First-principles data

- SnBiSbTe4, sheet, two layers, parallel, Te over Sb: rev-vdW-DF2 lattice constant a 4.377 Å, mean distance to the nearest neighbour 3.095 Å, height between the outermost atoms 25.56 Å, spacing of the two layers' centres 14.32 Å
- YFeNi3Pt (P-6m2): DFT (PBEsol) lattice constant a 4.953 Å, lattice constant c 4.047 Å, density 9.963 g/cm³, mean distance to the nearest neighbour 2.505 Å, mean distance from Pt to its 6 nearest neighbours 2.502 Å
- BiSbTe3, freestanding sheet, double layer, interlayer rotation 180°, Te at the Bi top site: PBE+D3(BJ) lattice constant a 4.294 Å, mean distance to the nearest neighbour 3.054 Å, height between the outermost atoms 17.79 Å, spacing of the two layers' centres 10.29 Å
- Zr2CoP (P21/m): DFT (PBE) lattice constant a 5.264 Å, lattice constant b 3.644 Å, lattice constant c 7.426 Å, density 6.772 g/cm³, mean distance to the nearest neighbour 2.488 Å, β of the conventional cell 110.3 °
- TiCrN2 (P4/mmm): DFT (PBE) lattice constant a 2.976 Å, lattice constant c 4.181 Å, density 5.734 g/cm³, mean distance to the nearest neighbour 2.091 Å, mean distance from Ti to its 6 nearest neighbours 2.100 Å
- InTe, sheet, two layers, parallel, Te over Te: PBE+D3(BJ) lattice constant a 4.289 Å, mean distance to the nearest neighbour 2.815 Å, height between the outermost atoms 15.24 Å, spacing of the two layers' centres 9.636 Å
- PtTe2, sheet: PBE+D3(BJ) lattice constant a 3.971 Å, mean distance to the nearest neighbour 2.690 Å, height between the outermost atoms 2.816 Å
- TiSe2, sheet, two layers, parallel, Se over a deeper Se: PBE+D3(BJ) lattice constant a 3.477 Å, mean distance to the nearest neighbour 2.543 Å, height between the outermost atoms 9.075 Å, spacing of the two layers' centres 5.938 Å
- PtSe2, sheet, two layers, turned 180°, Se over a deeper Se: PBE+D3(BJ) lattice constant a 3.718 Å, mean distance to the nearest neighbour 2.517 Å, height between the outermost atoms 7.924 Å, spacing of the two layers' centres 5.287 Å
- Sb2Se3 (diantimony triselenide), freestanding sheet, 180°-twisted bilayer, Se-on-Se stacking: PBE+D3(BJ) lattice constant a 4.001 Å, mean distance to the nearest neighbour 2.830 Å, height between the outermost atoms 17.31 Å, spacing of the two layers' centres 10.41 Å
- BiSbSeTe2, freestanding sheet, double layer, interlayer rotation 180°, Te at the Sb top site: PBE+D3(BJ) lattice constant a 4.219 Å, mean distance to the nearest neighbour 3.011 Å, height between the outermost atoms 17.23 Å, spacing of the two layers' centres 10.05 Å
- Pb2STe (Pm): DFT (PBE) lattice constant a 4.620 Å, lattice constant b 4.433 Å, lattice constant c 6.494 Å, density 7.171 g/cm³, mean distance to the nearest neighbour 2.911 Å, β of the conventional cell 91.67 °
- CdZnO2 (P-4m2): DFT (PBEsol) lattice constant a 3.354 Å, lattice constant c 4.892 Å, density 6.330 g/cm³, mean distance to the nearest neighbour 2.030 Å, mean distance from Zn to its 4 nearest neighbours 1.981 Å
- CdI2 (cadmium diiodide), freestanding sheet, bilayer, 180° twist, I above subsurface I: PBE+D3(BJ) lattice constant a 4.241 Å, mean distance to the nearest neighbour 3.003 Å, height between the outermost atoms 10.35 Å, spacing of the two layers' centres 6.865 Å
- Bi2SSe2, freestanding sheet, parallel bilayer, Se-on-Bi stacking: PBE+D3(BJ) lattice constant a 4.074 Å, mean distance to the nearest neighbour 2.873 Å, height between the outermost atoms 16.54 Å, spacing of the two layers' centres 9.695 Å
- GeSe2 (germanium(IV) selenide), freestanding sheet, bilayer, parallel stacking, Se above subsurface Se: PBE+D3(BJ) lattice constant a 3.586 Å, mean distance to the nearest neighbour 2.568 Å, height between the outermost atoms 8.999 Å, spacing of the two layers' centres 5.959 Å
- ZrS2 (zirconium disulphide), freestanding sheet, bilayer, parallel stacking, S above subsurface S: PBE+D3(BJ) lattice constant a 3.636 Å, mean distance to the nearest neighbour 2.557 Å, height between the outermost atoms 8.661 Å, spacing of the two layers' centres 5.740 Å
- Sb2SeTe2, freestanding sheet, parallel bilayer, Te-on-Sb stacking: PBE+D3(BJ) lattice constant a 4.159 Å, mean distance to the nearest neighbour 2.948 Å, height between the outermost atoms 17.44 Å, spacing of the two layers' centres 10.16 Å
- WTe2 (tungsten(IV) telluride), freestanding sheet, parallel bilayer, Te-on-W stacking: rev-vdW-DF2 lattice constant a 3.539 Å, mean distance to the nearest neighbour 2.733 Å, height between the outermost atoms 10.80 Å, spacing of the two layers' centres 7.167 Å
- TaSiC2 (P63mc): DFT (PBEsol) lattice constant a 3.203 Å, lattice constant c 10.98 Å, density 7.930 g/cm³, mean distance to the nearest neighbour 1.957 Å, mean distance from Si to its 4 nearest neighbours 1.926 Å
- Bi2O2Te (bismuth oxytelluride) (I4/mmm): DFT (PBE) lattice constant a 4.020 Å, lattice constant c 12.89 Å, density 9.203 g/cm³, mean distance to the nearest neighbour 2.584 Å, mean distance from Te to its 22 nearest neighbours 3.778 Å [lab value: a = 3.98, c = 12.7 Å (tetragonal layered)]
- PdNiSi2 (Pmmn): DFT (PBEsol) lattice constant a 3.194 Å, lattice constant b 3.283 Å, lattice constant c 9.699 Å, density 7.225 g/cm³, mean distance to the nearest neighbour 2.367 Å, mean distance from Ni to its 10 nearest neighbours 2.564 Å
- NaCl-type cadmium(II) telluride: DFT (PBE) lattice constant a 6.127 Å, density 6.931 g/cm³, mean distance to the nearest neighbour 3.063 Å, mean distance from Te to its 6 nearest neighbours 3.063 Å [lab value: CdTe (F-43m): density = 5.854 g/cm³ (given as specific gravity)]
- BiSbSe3, freestanding sheet, parallel bilayer, Se-on-Sb stacking: r2SCAN+D3(BJ) lattice constant a 4.072 Å, mean distance to the nearest neighbour 2.854 Å, height between the outermost atoms 16.86 Å, spacing of the two layers' centres 9.932 Å
- TmFe2Ge2 (I4/mmm): DFT (PBE) lattice constant a 3.922 Å, lattice constant c 10.55 Å, density 8.711 g/cm³, mean distance to the nearest neighbour 2.508 Å, mean distance from Ge to its 5 nearest neighbours 2.419 Å
- GeBi2SeTe3, freestanding sheet, double layer, interlayer rotation 180°, Te at the Bi top site: rev-vdW-DF2 lattice constant a 4.260 Å, mean distance to the nearest neighbour 2.999 Å, height between the outermost atoms 25.06 Å, spacing of the two layers' centres 14.04 Å
- Al2PAs (P-4m2): DFT (PBEsol) lattice constant a 3.943 Å, lattice constant c 5.572 Å, density 3.065 g/cm³, mean distance to the nearest neighbour 2.400 Å, mean distance from Al to its 4 nearest neighbours 2.414 Å
- GaS, sheet, two layers, parallel, S over Ga: r2SCAN+D3(BJ) lattice constant a 3.576 Å, mean distance to the nearest neighbour 2.327 Å, height between the outermost atoms 12.37 Å, spacing of the two layers' centres 7.781 Å
- HgGeN2 (P3m1): DFT (PBEsol) lattice constant a 3.272 Å, lattice constant c 5.923 Å, density 9.110 g/cm³, mean distance to the nearest neighbour 1.943 Å
- PbSiC2 (P63mc): DFT (PBE) lattice constant a 3.407 Å, lattice constant c 11.41 Å, density 7.506 g/cm³, mean distance to the nearest neighbour 1.988 Å, mean distance from Si to its 4 nearest neighbours 1.997 Å
- NbWGeSi3 (Cm): r2SCAN meta-GGA lattice constant a 8.686 Å, lattice constant b 3.270 Å, lattice constant c 6.555 Å, density 8.337 g/cm³, mean distance to the nearest neighbour 2.640 Å, β of the conventional cell 111.9 °
- MoSTe, freestanding sheet, bilayer, parallel stacking, Te above a hollow site: PBE+D3(BJ) lattice constant a 3.320 Å, mean distance to the nearest neighbour 2.516 Å, height between the outermost atoms 9.745 Å, spacing of the two layers' centres 6.358 Å